CCl4 (space group I-42m, tetragonal) by r2SCAN+D3(BJ) → lowest zone-center optical phonon frequency (negative if imaginary) 46.75 cm^-1
Ta3Mo3Sb2 (space group R32, rhombohedral) by DFT-HSE06 → calculated VBM–CBM gap 0.00 eV
HfNbAg (space group P4/nmm, tetragonal) by MACE-MPA-0 (machine-learned potential) → compression modulus 122 GPa
MoCu2Au2 (space group P-3m1, trigonal) by DFT-r2SCAN → volumetric mass density 13.56 g/cm3, mean nearest-neighbour distance 2.703 Å, lattice parameter a 2.761 Å, c 11.44 Å, average Cu-site bond length (12 nearest neighbors) 2.734 Å
Sc2InAl3As6 (space group Pm, monoclinic) by DFT-HSE06 → calculated VBM–CBM gap 0.00 eV
post-perovskite MgGeO3 (space group Cmcm), -0.5% biaxial strain in the (100) plane by DFT-HSE06 → calculated minimum direct band gap 4.824 eV [experimental value: unstrained MgGeO3 (Pbca): optical gap = 5.68 eV (polycrystal, 295 K, diffuse reflectance)]
Hf3NbRh2 (space group P4/mmm, tetragonal) by PET-MAD-S 1.6 (machine-learned potential) → lowest zone-center optical phonon frequency (negative if imaginary) 62.93 cm^-1
Zr2Pt2GaSb (space group I-42d, tetragonal), +0.8% axial strain in the [110] direction by DD-PBE0 → calculated VBM–CBM gap 1.27 eV
ScTi3N4 (space group Pm-3m, cubic), with the lattice vectors of ScHf3N4 by HISS → calculated VBM–CBM gap 0.00 eV
Sn6Se2Te3S (space group C2, monoclinic) by SevenNet-l3i5 (machine-learned potential) (remark: without LO-TO splitting) → ω_max(Γ) 170 cm^-1
NbWMoC3 (space group Cm, monoclinic) by DFT-r2SCAN → lattice parameter a 7.650 Å, lattice parameter b 2.949 Å, c 5.872 Å, volumetric mass density 10.51 g/cm3, mean nearest-neighbour distance 2.183 Å, interaxial angle β in the conventional cell 102.9 degrees
Zr2VN3 (space group Immm, orthorhombic) by DFT-r2SCAN → total magnetic moment per atom 0.36 μB/atom
Ga4PAsSb2 (space group Pmm2, orthorhombic) by DFT-r2SCAN → effective mass of electrons 0.05 m0
TiTaAl6 (space group C2/m, monoclinic) by SCAN (remark: doubtful: it includes the strain energy of another functional's geometry) → formation enthalpy -0.39 eV per atom
NbMoSeTe3 (space group P3m1), -1.5% biaxial strain in the (0001) plane by rVV10 (remark: without LO-TO splitting) → ω_max(Γ) 270 cm^-1
antiperovskite Gd3AlC, -3.6% (001) biaxial strain by DFT-PBEsol → lowest zone-center optical phonon frequency (negative if imaginary) -159.4 cm^-1